First-principles data

Within r2SCAN+rVV10, against HSE06's band edges, Na_i in monoclinic W2NCl9 in P21/c is found to have a depth of the donor charge transition level from the CBM of 0.72 eV and a min(ET − EV, EC − ET) for the deepest defect level of 0.72 eV. Within DFT-r2SCAN, the (10-14) surface of calcite-type GaBO3 in R-3c (on: cation) is found to have a H2O adsorption energy (ΔE_ads) at a cationic metal or metalloid center of -1.25 eV, a NH3 adsorption energy (ΔE_ads) at a cationic metal or metalloid center of -1.51 eV and an E_ads(H2O) − E_ads(NH3) on a metal or metalloid ion of 0.27 eV. Neutral V_N in orthorhombic ErMoN2 in Pnma (μ_N at the N-rich limit) was studied in DFT-r2SCAN, where its formation enthalpy equals 2.38 eV. orthorhombic ReCu48Sn15 in Fmm2 (spin-restricted) was studied in DFT-r2SCAN, where its density equals 9.34 g/cc, its E_coh equals 3.74 eV atom⁻¹ and its total density of states (TDOS) at EF equals 0.318 per eV per atom. Within DFT-r2SCAN, the (101) surface of In2SnTe in P4/nmm (remark: perhaps lowered by a distortion) is found to have a surface energy per unit area of 0.20 J/m^2. Within DFT-r2SCAN, Sc2Mg2N in P-3m1 (remark: the magnetic order is undecided) is found to have a highest magnetic moment on any atom of 0.15 Bohr magnetons, a volume magnetization μ0M of 0.11 T, an absolute value of the spin polarization at EF of 18 % and a FM stabilisation energy against the most favourable competing order of 3 meV per magnetic atom. ZrNi3Ge2 in C2/m (no spin) was studied in r2SCAN+rVV10, where its average volume per atom equals 13.7 Å3/atom. Within r2SCAN+rVV10, the (001) facet of orthorhombic BiScS3 in Pnma (against: InP) is found to have an ionisation energy I at the semilocal level of 6.13 eV and an electron affinity Eea calculated with a semilocal XC functional of 4.41 eV. Within r2SCAN+rVV10, against HSE06's band edges, Li_i in cubic ordered Mg0.75Cd0.25Te in P-43m is found to have a depth of the donor charge transition level from the CBM of 0.19 eV, an acceptor transition level relative to the valence band maximum of 2.56 eV and a min(ET − EV, EC − ET) for the deepest defect level of 0.19 eV. Within r2SCAN+rVV10, trigonal GdSiCl in P-3m1 is found to have a highest magnetic moment on any atom of 7.03 Bohr magnetons, a volume magnetization μ0M of 0.00 T, an absolute value of the spin polarization at EF of 0.00 % and a FM stabilisation energy against the most favourable competing order of -21 meV per magnetic atom. Within DFT-r2SCAN, Co8Ni3 in C2/m is found to have a density of 9.16 g/cc, an energy relative to the most stable decomposition products of 22 meV per atom, an E_coh of 4.71 eV atom⁻¹ and a total density of states (TDOS) at EF of 0.75 per eV per atom. hexagonal Sc3GeN2 in P63/mmc was studied in HSE06 (on a learned potential's structures, which DFT didn't relax again where its forces were small, with any size correction from that potential's own relaxations, and in HSE06's lattice), where its Em (Cu_i, lowest-barrier path, HSE06) equals 0.761 eV. The (100) facet of monoclinic Zr4Cu2In5 in C2/m was studied in DFT-r2SCAN, where its surface energy per unit area equals 0.95 J/m^2. Mg8CoAl15O32 in R-3m was studied in DFT-r2SCAN, where its average volume per atom equals 9.4 Å3/atom. Within DFT-r2SCAN, the (0001) facet of rhombohedral La2C in R-3m is found to have a work function φ of 3.41 eV. chalcostibite CuSbS2 in Pnma was studied in r2SCAN+rVV10, where its ΔHf equals -0.33 eV atom⁻¹. When it is measured, the formation enthalpy is -126.9 kJ/mol (powder, 298 K, EMF with a Cu+ solid electrolyte).